Calculated properties

[hybrid DFT (HSE06)] tetragonal KNa2SbO4 in I-42m, on the lattice of RbNa2SbO4: calculated band gap = 4.39 eV
[DFT (r2SCAN)] Ti3Ru in Cmcm: electron-phonon coupling constant λ = 0.540, electrons' mean free path at 300 K = 3.675 nm
[PBEsol+D3(BJ)] SrHN in I4mm: calculated smallest direct gap = 1.765 eV
[r2SCAN+SOC] monoclinic InGa3SbAs3 in Pm (remark: doubtful: it includes the strain energy of another functional's geometry): energy of formation = -0.36 eV/atom
[SOGGA] Mo2VN3 in Amm2: density of states within about 0.2 eV of the Fermi level = 0.484 states/eV per atom
[hybrid DFT (HSE06)] ZnInGe in P4/nmm: lowest optical phonon at the zone centre (negative if imaginary) = 23.08 cm⁻¹
[r2SCAN+D3(BJ)] tetragonal lithium gallium oxide (LiGaO2) in I-42d (remark: without LO-TO splitting): top optical phonon = 713 cm-1
[DFT (r2SCAN)] rhombohedral silver aluminum selenide (AgAlSe2) in R-3m: volume = 23.2 Å³/atom; vs experiment: AgAlSe2 (I-42d): volume 23.83 Å³/atom (diffraction)